NaBNH5 (Pbca): theory against experiment

Volume. Calculations give 8.83 Å³/atom with r²SCAN+rVV10. Measurements give 9.50 Å³/atom (173 K, diffraction).